InGa2AlSb4 (R3m), +2% biaxial strain in the (11-20) plane / PBE+D3 / volume: 32 Å³/atom
FeBiO3 (Pm-3m) / GGA-PBEsol (remark: doubtful) / volume: 11 Å³/atom; vs measured: FeBiO3 (R3c): volume = 12.36 Å³/atom (296 K, diffraction)
cryolite-type Na3ScCl6 / PET-OMAD-S (machine-learned potential) / volume: 23 Å³/atom
hafnium tin sulfide (HfSnS4) (Cmmm), -1.6% biaxial strain in the (001) plane / GGA-PBEsol / volume: 22 Å³/atom
magnesium cobalt fluoride (MgCoF4) (Cmmm) / PET-OMat-S (machine-learned potential) / volume: 12 Å³/atom
cadmium zinc oxide (CdZnO2) (R3m) / r²SCAN / volume: 14 Å³/atom
Al2PAs (P3m1) / PBE+D4 / volume: 22 Å³/atom
high tridymite (silicon dioxide) / CHGNet 0.3.0 (machine-learned potential) / volume: 17 Å³/atom; vs measured: volume = 15.23 Å³/atom (diffraction)
intermetallic Ti3Mo3Ga4 (Amm2) / GGA-PBE / volume: 16 Å³/atom
Fe4O3F5 (Amm2), -0.75% uniaxial strain along [010] / SevenNet-l3i5 (machine-learned potential) / volume: 12 Å³/atom
gallium aluminum antimonide (GaAlSb2) (R3m), at 3 GPa / MACE-MPA-0 (machine-learned potential) / volume: 28 Å³/atom
Pb4GeSeTe4 (R3m), -0.8% biaxial strain in the (0001) plane / GGA-PBEsol / volume: 31 Å³/atom
manganese iridium nitride (Mn3IrN) (Pm-3m), +0.5% biaxial strain in the (001) plane / GGA-PBE (remark: doubtful) / volume: 11 Å³/atom; vs measured: unstrained Mn3IrN (Pm-3m): volume = 11.98 Å³/atom (diffraction)
Pr3Fe8B6 (Fmmm) / GGA-PBE / volume: 12 Å³/atom
Hf3InN4 (Pm-3m) / PET-OMat-S (machine-learned potential) / volume: 12 Å³/atom
HfNb3CN3 (Amm2) / PET-OMat-S (machine-learned potential) / volume: 11 Å³/atom
Fe4C (Pm-3m), spins ferromagnetic / LDA (remark: doubtful) / volume: 10 Å³/atom
PbSnSSe (Pmm2) / optB86b-vdW / volume: 27 Å³/atom
wurtzite CdSe (P63mc) / WC / volume: 28 Å³/atom; vs measured: volume = 28.05 Å³/atom (diffraction)
silver iron rhodium fluoride (AgFeRhF6) (P42nm) / PBE+U / volume: 14 Å³/atom
intermetallic AuZnGa (F-43m) / r²SCAN / volume: 18 Å³/atom
ZrHf3Si4 (Pm) / r²SCAN / volume: 17 Å³/atom
cubic perovskite SrNbO3 (Pm-3m), -1.5% uniaxial strain along [110] / GGA-PBE / volume: 13 Å³/atom; vs measured: unstrained SrNbO3 (Pnma): volume = 13.07 Å³/atom (diffraction)
zirconium tantalum tungsten nitride (ZrTaWN3) (P3m1) / GGA-PBE / volume: 11 Å³/atom